DFT results

We ran DFT-LDA on CuSn5O6 (space group P4mm) (-1.2% biaxial strain in the (001) plane) and found that its density of states within about 0.4 eV of the Fermi level is 0.141 states/eV per atom, its energy relative to the unstrained cell is 2.932 meV/atom and its mean in-plane stress, positive in tension is -2.577 GPa.
When CuNaO4V (space group P4322) is calculated with PBE+U, the volume is 11.2 Å³/atom.
When SbSc3Te6 (space group R3m) is calculated with PBE+D3(BJ), the density of states within about 0.2 eV of the Fermi level is 0.103 states/eV per atom.
We ran GGA-PBE on Ca2Co2In (space group C2) and found that its magnetic moment is 0.00 μB/atom.
When AgGaSSe (space group I212121) is calculated with WC, the hole mass (harmonic mean over directions) is 0.258 m_e.
When GeHfNiSi (space group Pm) is calculated with optB88-vdW, the density of states within about 0.2 eV of the Fermi level is 0.517 states/eV per atom.
When Ge4Ni2PdRu (space group Pm) (+1.5% biaxial strain in (001), no Poisson relaxation) is calculated with GGA-PBEsol, the density of states within about 0.2 eV of the Fermi level is 0.369 states/eV per atom, the energy relative to the unstrained cell is 6.839 meV/atom and the mean in-plane stress, positive in tension is 5.158 GPa.
We ran GGA-PBE on Fe5Pt2Ru (space group Cmmm) and found that its volume is 13.2 Å³/atom.
We ran DFT-LDA on niobium monophosphide (space group Pnma) and found that its calculated band gap is 0.00 eV. Experiment gives NbP (I41md) a band gap of 0 eV (a metal, no gap).
We ran GGA-PBEsol on GeSi3 (space group Imm2) ((010)-plane biaxial strain: +0.5%) and found that its energy relative to the unstrained cell is 0.668 meV/atom and its mean in-plane stress, positive in tension is 1.049 GPa.
When NiAs-type chromium monoselenide is calculated with DFT-LDA (remark: not the ground state), the density of states within about 0.2 eV of the Fermi level is 0.534 states/eV per atom, the mean Fermi velocity is 3.395 10⁵ m/s, the spin polarisation near the Fermi level is 41.72 % and the largest spin moment on one atom is 3.981 μB. Experiment gives it an ordered moment of 2.9 μB (powder, for Cr, in the basal plane, neutron diffraction).
When AlBi2Ga (space group P-4m2) (strained +4.5% in shear between [100] and [001]) is calculated with GGA-PBE, the mean distance to the nearest neighbour is 2.770 Å, the shortest distance from Al to its first shell of neighbours is 2.769 Å and the longest distance from Al to its first shell of neighbours is 2.813 Å.
When Bh CoPt (space group P-6m2) is calculated with GGA-PBEsol, the magnetic moment is 1.10 μB/atom. Measurements on CoPt (L1_0, P4/mmm) find a saturation moment per atom of 0.95 μB (sample only partially ordered, neutron diffraction).
When CdMnSe2 (space group P3m1) is calculated with r2SCAN+rVV10, the magnetic moment is 1.25 μB/atom.
When In3GaO6 (space group R3) (+2.4% biaxial strain in the (0001) plane, other dimensions held) is calculated with PET-OMAD-S (machine-learned potential), the energy relative to the unstrained cell is 17.98 meV/atom and the mean in-plane stress, positive in tension is 9.514 GPa.
When magnesium cobaltite (space group Pmmn) is calculated with r2SCAN meta-GGA, the electron effective mass is 1.14 m_e.
When CoRu (space group P3m1) is calculated with MACE-MPA-0 (machine-learned potential), the volume is 12.6 Å³/atom.
We ran GGA-PBEsol on CdS5Zn4 (space group R3m) and found that its electron effective mass is 0.16 m_e.
When ZrGeO4 (space group P2/c) is calculated with MACE-MPA-0 (machine-learned potential) (remark: without LO-TO splitting), the highest zone-center phonon is 777 cm-1. In the lab, ZrGeO4 (I41/a) shows a highest zone-centre phonon of 802 cm⁻¹ (powder, Raman spectroscopy).
We ran HSE03 on Hg2SSe (space group Cm) (-1.2% biaxial strain in the (001) plane) and found that its calculated band gap is 0.00 eV.
When CrIr3 (space group Pm-3m) is calculated with GGA-PBEsol, the lattice constant a is 3.779 Å, the density is 19.34 g/cm³ and the mean distance to the nearest neighbour is 2.672 Å. In experiments on it, a = 3.801 Å (α', ordered Cu3Au type).
When CoCu2 (space group I4/mmm) is calculated with rSCAN, the magnetic moment is 0.59 μB/atom.
We ran GFN1-xTB (tight binding) on Ge3Si2 (space group R3m) (+3% biaxial strain in the (100) plane) and found that its volume is 24.3 Å³/atom.
When Co7Cu (space group P4/mmm) ((001)-plane biaxial strain: -1.5%) is calculated with MACE-MPA-0 (machine-learned potential), the energy relative to the unstrained cell is 4.051 meV/atom and the mean in-plane stress, positive in tension is -4.118 GPa.
When lithium ferrophosphate (space group I-4) (ferromagnetic (101) planes stacked antiferromagnetically) is calculated with GGA-PBE, the largest spin moment on one atom is 3.513 μB and the energy relative to the ferromagnetic start is -3.58 meV per Fe atom. In experiments on LiFePO4 (olivine, orthorhombic, Pnma), the ordered moment is 4.09 μB (for Fe, quoted from earlier work).
We ran WC on MoNW (space group R3m) and found that its density of states within about 0.2 eV of the Fermi level is 0.547 states/eV per atom and its mean Fermi velocity is 4.046 10⁵ m/s.
When SnGe3 (space group P-4m2) (-1% uniaxial strain along [110]) is calculated with GFN1-xTB (tight binding), the energy relative to the unstrained cell is 0.464 meV/atom and the uniaxial stress, positive in tension is -0.585 GPa.
When Cu4O2SSe (space group P2) (-2.25% biaxial strain in (001), no Poisson relaxation) is calculated with PBE+D3(BJ)+U, the density of states within about 0.2 eV of the Fermi level is 0.388 states/eV per atom.
When HfO6Pb2Zr (space group R3m) is calculated with SevenNet-0 (machine-learned potential), the elastic constant C44 is 38.37 GPa.
When LaSr (space group P-6m2) is calculated with AM05 (remark: without LO-TO splitting), the highest zone-center phonon is 114 cm-1.
When O4SiSn (space group R-3m) (P = 4 GPa) is calculated with HSE06@PBE, the calculated smallest direct gap is 5.054 eV.
When 2H-copper scandium oxide is calculated with GGA-PBE, the volume is 13.1 Å³/atom. In the lab, CuScO2 (P63/mmc) shows a volume of 12.78 Å³/atom (200 K, diffraction).